First-principles data

At the r2SCAN level, chalcopyrite AgAlTe2 shows an average volume per atom of 30.7 Å^3/atom. Experiment gives it a volume of 29.31 Å³/atom (diffraction).
At the Boltzmann equation in r2SCAN level, tetragonal Rh2UO6 (P4_2/mnm, no. 136) shows a Wigner coherence term as a fraction of the total lattice thermal conductivity at 300 K (r2SCAN, Boltzmann transport) of 1.43 %, a lattice thermal conductivity anisotropy κ_max/κ_min at 300 K (r2SCAN) of 1.12, a smallest principal value of the lattice thermal conductivity tensor at 300 K calculated with the r²SCAN functional of 21.04 W/mK, a mean fractional phonon linewidth ⟨Γ/ω⟩ at T = 300 K from r²SCAN of 0.7 % and an isotropic average of the lattice thermal conductivity tensor at 300 K (Boltzmann transport, r2SCAN meta-GGA) of 21.86 W/mK.
According to r2SCAN+rVV10, cubic MgCd3Se4 (P-43m, no. 215) has an average volume per atom of 27.8 Å^3/atom.
According to PBEsol, rhombohedral ScTiN2 (R-3m, no. 166) has an average volume per atom of 10.1 Å^3/atom.
At the r2SCAN level, Y4BSe3 (R-3m) shows a bandwidth of hyperbolic dispersion of 0.00 eV, a chroma C* of 14, a L* value of 63, an a* (+ red, − green) of 5, a CIE b* of 13 and a smallest eigenvalue of the plasma frequency tensor of 2.27 eV.
At the r2SCAN level, tetragonal Na3VO4 (I-42m, no. 121) shows a magnetization M of 0.00 μB per atom.
At the the Boltzmann equation for a metal (r2SCAN, scaled by Ziman's formula, with PBEsol's spin-orbit correction) level, hexagonal Hf5ZnSb3 (P6_3/mcm, no. 193) shows an electrical resistivity due to phonon scattering at 77 K in the Ziman approximation, using r2SCAN with any correction for spin-orbit interaction of 12.96 micro-ohm cm.
According to r2SCAN, a (10-17)-oriented surface of rhombohedral Mg2InSbO6 (R3, no. 146) (remark: may be polar) has a surface energy γ of 1.62 J/m².
At the r2SCAN+rVV10 level, δ-Sb2Te (wavelength: 633, thickness: 10) shows an average interband ε_2 from 800 to 2500 nm of 49.4.
At the an optimally tuned hybrid (PBE-based) level, tetragonal AgMg2GaTe4 (I-42m, no. 121) shows an optimally tuned α_SR of 36.9 % and a spread of the Wannier function used for tuning of 3.02 Å².
According to an optimally tuned hybrid (PBE-based), LiCd2InTe4 (I-42m) has an optimally tuned α_SR of 34.6 % and a spread of the Wannier function used for tuning of 3.40 Å².
At the HSE06 level, monoclinic MoTeSe (Cm, no. 8) shows a calculated smallest direct gap of 1.56 eV.